{"formula": "CsGaS2-mC16", "sg": "C2/c", "xc": "PBE+D3(BJ)", "computed min. direct gap [eV]": 3.018}
{"formula": "2H-GaSb", "xc": "LAK", "computed min. direct gap [eV]": 0.603, "lab value": "GaSb (P63mc): band gap = 0.84 eV (nanostructure, monochromated valence EELS onset)"}
{"formula": "SnBiSbTe4", "sg": "R3m", "case": "2D sheet, 2 ML", "xc": "HSEsol", "computed min. direct gap [eV]": 0.657}
{"formula": "ordered In0.8Ga0.2P0.2As0.8", "sg": "Imm2", "case": "(010) facet, 4.2 Å slab", "xc": "DFT-PBEsol", "computed min. direct gap [eV]": 0.887}
{"formula": "Al2CO", "sg": "P-6m2", "case": "(11-20) facet, 3.5 Å slab", "xc": "HSEsol", "computed min. direct gap [eV]": 3.540}
{"formula": "ZrGeTe4", "sg": "Cmc2_1", "case": "(110) facet, 3.8 Å slab", "xc": "HSE06@PBE", "computed min. direct gap [eV]": 2.103}
{"formula": "α-Ga2O3", "sg": "R-3c", "case": "(0001) surface, 4.5 Å film", "xc": "HSE06@PBE", "computed min. direct gap [eV]": 3.925, "lab value": "bulk Ga2O3 (α (corundum), R-3c): smallest direct gap = 5.3 eV"}
{"formula": "alpha-LiGaO2", "sg": "R-3m", "xc": "HSE06@PBE", "computed min. direct gap [eV]": 5.920, "lab value": "LiGaO2 (orthorhombic, Pna21): band gap = 5.6 eV"}
{"formula": "ordered HgSe0.5Te0.5", "sg": "Pmc2_1", "case": "(110) facet, 11.6 Å slab", "xc": "DFT (LDA)", "computed min. direct gap [eV]": 0.282}
{"formula": "Bi2Te2S", "sg": "R3m", "case": "2D sheet, 2 ML", "xc": "PBE+D3", "computed min. direct gap [eV]": 0.547, "lab value": "bulk Bi2Te2S (R-3m): band gap = 0.22 eV (polycrystal, from the Seebeck coefficient against temperature)"}
{"formula": "lithium niobium bismuth oxide Li2NbBiO6", "sg": "R-3", "case": "(11-20) facet, 7.8 Å slab", "xc": "HSE06@PBE", "computed min. direct gap [eV]": 2.583}
{"formula": "NaCl-type LiH", "case": "(110) facet, 8.5 Å slab", "xc": "WC", "computed min. direct gap [eV]": 3.068}
{"formula": "Ca4P2O", "sg": "I4/mmm", "case": "(100) surface, 4.5 Å film", "xc": "PBEsol0", "computed min. direct gap [eV]": 2.315}
{"formula": "α-quartz SiO2", "sg": "P3221", "case": "(0001) surface, 9.1 Å film", "xc": "PBEsol+D3(BJ)", "computed min. direct gap [eV]": 3.896, "lab value": "bulk SiO2 (P42/mnm): optical gap = 8.75 eV (single crystal, 290 K, optical absorption threshold)"}
{"formula": "GeSiN2O", "sg": "Cc", "case": "(010) facet, 8.4 Å slab", "xc": "HSE06@PBE", "computed min. direct gap [eV]": 3.781}
{"formula": "tantalum vanadium oxide TaVO5", "sg": "Pmn2_1", "case": "(100) facet, 7.5 Å slab", "xc": "DFT (r2SCAN)", "computed min. direct gap [eV]": 2.362}
{"formula": "ordered Ga0.75Al0.25As0.5P0.5", "sg": "Cm", "case": "(010) facet, 9.8 Å slab", "xc": "DFT (r2SCAN)", "computed min. direct gap [eV]": 1.572}
{"formula": "magnesium oxide MgO", "sg": "Fm-3m", "case": "(110) facet, 13.4 Å slab", "xc": "RPBE+D3", "computed min. direct gap [eV]": 2.171, "lab value": "bulk MgO (rock salt, Fm-3m): band gap = 7.7 eV"}
{"formula": "lithium magnesium nitride LiMgN", "sg": "Pnma", "case": "(001) facet, 12.5 Å slab", "xc": "HSE06@PBE", "computed min. direct gap [eV]": 1.542, "lab value": "bulk LiMgN (alloy, Fm-3m): band gap = 3.3 eV"}
{"formula": "lead tin oxide Pb3SnO4", "sg": "Pm", "case": "2D sheet, 1-layer", "xc": "DFT (r2SCAN)", "computed min. direct gap [eV]": 2.691}
{"formula": "In3P2Sb", "sg": "P3m1", "case": "(11-20) surface, 6.6 Å film", "xc": "DFT (LDA)", "computed min. direct gap [eV]": 0.616}
{"formula": "wurtzite GaAs", "case": "(11-20) facet, 12.0 Å slab", "xc": "DFT-PBE", "computed min. direct gap [eV]": 1.271, "lab value": "bulk GaAs (F-43m): band gap = 1.43 eV (bulk)"}
{"formula": "lanthanum yttrium nitride LaY4N5", "sg": "R-3m", "case": "(11-20) facet, 7.0 Å slab", "xc": "HSE06+D3(BJ)-ATM", "computed min. direct gap [eV]": 1.646}
{"formula": "ferroelectric NaNO2", "case": "(010) facet, 13.7 Å slab", "xc": "HSE06@PBE", "computed min. direct gap [eV]": 3.925, "lab value": "bulk NaNO2 (Imm2): optical gap = 3.14 eV (293 K)"}